Computed values

compound & symmetry & case & functional & remark & volume [Å³/atom] & observed \\
\hline
Mg$_5$SSe$_4$ & Immm & - & MACE-MPA-0 (machine-learned potential) & - & 20.2 & - \\
cadmium nitride & R-3c & - & vdW-DF-cx & - & 15.6 & - \\
C$_2$H$_{12}$In$_2$N$_2$ & P2$_1$/c & - & r2SCAN+D4+SOC & - & 10.8 & - \\
Ag$_3$Zn$_2$F$_7$ & I4/mmm & under 16 GPa pressure & PBEsol & - & 11.5 & - \\
C2ZnN2 & I-42d & at 12 GPa & rVV10 & - & 12.6 & - \\
MnNbSe3 & P21/m & - & rVV10 & - & 21.4 & - \\
CdAl8 & I4/mmm & - & r2SCAN & - & 16.7 & - \\
SrMoS3 & Pm-3m & - & BEEF-vdW & - & 22.0 & - \\
TaNi2Al3 & P4/mmm & - & PET-OMat-S (machine-learned potential) & - & 13.6 & - \\
P4S9 & P21/c & -2% uniaxial strain along [100] & r2SCAN+D4 & - & 25.1 & unstrained P4S9 (P21/c): volume 25.03 Å³/atom (diffraction) \\
BaSnBi$_2$ & Cmcm & (100) plane strained biaxially by +2% & MACE-MPA-0 (machine-learned potential) & - & 36.3 & - \\
K$_2$CAs$_2$ & C2/m & - & HSE06 & - & 32.2 & - \\
TaNb$_2$Cr$_4$Mo & Pmmm & - & HSE06 & - & 14.3 & - \\
LaFe$_2$Zn$_2$C & P4/mmm & - & mBEEF & - & 15.2 & - \\
V6ReMn & Cmmm & - & PET-OMat-S (machine-learned potential) & - & 13.2 & - \\
NaCl-type scandium antimonide & - & - & PET-OMat-S (machine-learned potential) & - & 25.6 & volume 24.87 Å³/atom (diffraction) \\
CdZn$_3$O$_4$ & R-3m & - & SevenNet-0+D3(BJ) (machine-learned potential) & - & 10.8 & - \\
Ba$_2$Cu$_4$Sn$_3$Bi & P-4m2 & - & PBEsol & - & 23.2 & - \\
In$_7$Ge$_5$ & Pmm2 & - & PET-MAD-S 1.6 (machine-learned potential) & - & 23.3 & - \\
NbAu & Pnma & - & HISS & - & 17.5 & - \\
TiIrCoAl & F-43m & - & MACE-MPA-0 (machine-learned potential) & - & 13.7 & - \\
indium monosulfide & Pnnm & +1.5% [100] uniaxial strain & r2SCAN & - & 25.1 & unstrained InS (Pnnm): volume 23.29 Å³/atom (diffraction) \\
Na$_2$SiSe$_3$ & Cmc2$_1$ & - & SCAN & doubtful: the cell isn't fully relaxed & 27.5 & - \\
BeCN$_2$ & I-42d & (001) plane strained biaxially by +0.75% & PBEsol & - & 9.5 & - \\
LaInOSe2 & P4/nmm & - & PBEsol & - & 22.4 & - \\
InSe & I4/mmm & - & PET-MAD-S 1.6 (machine-learned potential) & - & 24.8 & - \\
Mg$_4$HgS$_5$ & R-3m & - & r2SCAN & - & 18.3 & - \\
Mn$_2$C & Pnnm & - & WC & - & 9.4 & - \\
Ba$_2$Ga$_3$Al$_4$Ge & P-4m2 & (001) plane strained biaxially by +1.5% & r2SCAN+SOC & - & 23.2 & - \\
PtNb2Se6 & C2/m & +1.6% biaxial strain in the (010) plane & rev-vdW-DF2 & - & 22.6 & - \\
HfTi5C2 & Pm & - & PBEsol & - & 14.8 & - \\
Mn3Pd3Pt2Ni2 & P4mm & - & PET-OMat-S (machine-learned potential) & - & 14.1 & - \\